Calculated properties

formula; symmetry; system; theory; remark; VBM depth below vacuum [eV]; experiment
(001) RbNaCdO2 surface; C2/c; 4.8 Å thick layer; r²SCAN; -; 2.83; -
(10-11) BaCa2P2 surface; P-3m1; 14.5 Å thick layer; vdW-DF2; -; 3.65; -
(10-10) MgSc2SnO6 surface; P-3m1; 11.6 Å thick layer; DFT-LDA; -; 5.51; -
(11-20) InAlAsSb surface; P3m1; 4.3 Å thick layer; HLE16; -; 6.40; -
ZrReS4; -; substitutional bismuth on the rhenium site in a sheet, 1/6 substitution; HSE; -; 6.05; -
(001) Y2Se3 surface; Fddd; 6.0 Å thick layer; HISS; -; 5.84; -
(010) CsPO2H2 surface; Pnma; 9.9 Å thick layer; GGA-PBEsol; -; 5.41; -
(100) AgInS2 surface; Pmn21; 6.2 Å thick layer; r2SCAN+D4; -; 5.92; -
TiO2-II; Pbcn; (110) surface, 3.5 Å film; HISS; -; 9.44; TiO2 (P42/mnm): ionisation energy 8.2 eV ((110) face)
(010) Cu2HgSiSeTe3 surface; Cm; 12.8 Å thick layer; DFT-LDA; doubtful: the cells may differ in a second way, such as a distortion that only some of them made, so their differences needn't come from the stated change; 5.22; -
(001) rock-salt KBr surface; Fm-3m; 16.4 Å thick layer; SCAN; -; 6.25; KBr (Fm-3m): ionisation energy 8.37 eV (photoelectric threshold)
(11-20) MgCd2STe2 surface; P3m1; 11.0 Å thick layer; HSEsol; -; 6.07; -
CaPS3; C2/m; atomically thin sheet, 2L; HSE06+D3(BJ); -; 7.59; -
MgZrN2; -; slab model of the (001) surface, film thickness ca. 11 Å, Miller–Bravais indices {11-20} in the hexagonal parent, Ca substitution at the outermost Mg positions; GGA-PBEsol; -; 3.07; -
(110) orthorhombic LaTaO4 surface; -; 3.8 Å thick layer; GAM; -; 5.80; -
(11-20) CaZnGe surface; P63/mmc; 8.5 Å thick layer; HSE12; -; 3.84; -